- VSn2S4Se2 [P-3m1]: TM net spin moment 0.1 μ_B/atom
- Fe2Si [P-3m1], spins ferromagnetic: PBEsol+SOC calculated band gap Eg 0.0 eV
- monoclinic Ru2CuAl6 [C2/c], -1.5% [010] uniaxial strain: DFT-PBEsol DOS within ~0.4 eV of EF 0.470 states/eV per atom, E_strained − E_unstrained 0.948 meV per atom, axial stress under uniaxial loading (tensile positive) -1.040 GPa
- tetragonal Bi4Ti3O12: rev-vdW-DF2 formation enthalpy -2.3 eV atom⁻¹
- Co3Cu [P-6m2], -1.6% biaxial strain in the (0001) plane: DFT (LDA) net spin moment 1.1 μ_B/atom
- triclinic C18H14O2S2 [P-1]: MGGAC electron effective mass 1.26 m_e
- monoclinic AsCl3 [P21/c], at 8 gigapascals: DD-r²SCANH calculated smallest valence-to-conduction band gap at the same k-point 4.321 eV
- A15 V3Sn [Pm-3n]: r²SCAN+rVV10 formation enthalpy -0.1 eV atom⁻¹ [expt.: formation enthalpy -66.9 kJ/mol (cubic, 298 K)]
- monoclinic CrCu5 [C2/m]: SevenNet-0 (machine-learned potential) compression modulus 132 GPa
- trigonal SrRuTeO6 [P312]: PBEsol+SOC maximum local spin moment 1.421 μB, max. abs. orbital moment on a single atom 0.002 μB
- rhombohedral Cr3Mo3Sn2 [R-3]: DFT-r2SCAN volume per atom 15 Å³ per atom
- monoclinic Sr2MnWO6 [P21/c], +1.6% biaxial strain parallel to (100): DFT-HSE06 (remark: not the ground state) volume per atom 13 Å³ per atom [expt.: unstrained Sr2MnWO6 (P21/c): volume 12.92 Å³/atom (diffraction)]
- In2AgAu3Sn3 [P3m1]: SevenNet-l3i5 (machine-learned potential) volume per atom 25 Å³ per atom
- Ir3Pt4 [Imm2]: BEEF-vdW DOS within ~0.2 eV of EF 1.458 states/eV per atom
- Mg3Hg2S4Te [Imm2]: mTASK calculated band gap Eg 1.5 eV
- monoclinic NdSiO [C2/m]: SevenNet-0 (machine-learned potential) (remark: not the ground state) elastic Debye temperature θD 311.6 K
- triclinic Zn2Ge2AsP2Sb [P1]: PET-MAD-S 1.6 (machine-learned potential) (remark: without LO-TO splitting) top zone-centre optical mode 349 cm^-1
- BeCN2 [I-42d], +1.5% biaxial strain in the (001) plane, other dimensions held: mBEEF reciprocal of the direction-averaged inverse hole effective mass 1.871 m_e, E_strained − E_unstrained 1.464 meV per atom, mean in-plane normal stress in the tension-positive convention 2.561 GPa
- Co3Ir2Si5 [C2/m]: PBEsol+DMFT largest local d moment surviving at long times in the paramagnet 0.209 μB, largest instantaneous d-shell magnetic moment 1.361 μB, m*/m_band 1.226
- Mn4BC [P4/mbm]: DFT-r2SCAN DOS within ~0.4 eV of EF 1.041 states/eV per atom
- tetragonal Hf4MoIr3 [I4/mmm]: DFT-PBEsol a-axis lattice constant 4.625 Å, unit cell dimension c 12.77 Å, theoretical density 16.86 g/cc, average nearest-neighbor distance 2.806 Å
- monoclinic Ba2FeCuO4 [C2/m], at 4.5 gigapascals: HISS volume per atom 16 Å³ per atom
- Ir3Rh3Pt2Al8 [Fmm2], Fmm2 order with 57% unlike pairs: DFT-r2SCAN calculated band gap Eg 0.0 eV
- orthorhombic Ti3MoGa2 [Cmmm]: r²SCAN-L DOS within ~0.2 eV of EF 0.407 states/eV per atom
- tetragonal Ni4AgAl3 [P4/mmm]: PET-OMat-S (machine-learned potential) compression modulus 154 GPa
- CsZnP [P-6m2], -2.4% uniaxial strain along [1-100], other dimensions held: mTASK electron effective mass 0.37 m_e
- L12 Cu3Ag [Pm-3m]: r²SCAN-L (remark: doubtful) Fermi-surface average of vF 8.692 10⁵ m/s
- C8H6N2O2Te4 [P-1]: rVV10 formation enthalpy 0.0 eV atom⁻¹
- orthorhombic Co2Cu4AgAl [Pmm2]: DFT-PBEsol a-axis lattice constant 2.641 Å, unit cell dimension b 3.445 Å, unit cell dimension c 10.57 Å, theoretical density 8.752 g/cc, average nearest-neighbor distance 2.503 Å
- orthorhombic Ti3Pd2PtGe2Si [Amm2], +3% strain along [001], no Poisson relaxation: OFR2 DOS within ~0.2 eV of EF 0.523 states/eV per atom
- tetragonal Ga4P3Bi [I-42m]: DFT-PBEsol aggregate shear-wave velocity VS 2.821 km s⁻¹, elastic Debye temperature θD 330.4 K
- cubic HCl [Pm-3m], at 1.5 gigapascals: TASK DOS within ~0.2 eV of EF 0.810 states/eV per atom, Fermi-surface average of vF 4.251 10⁵ m/s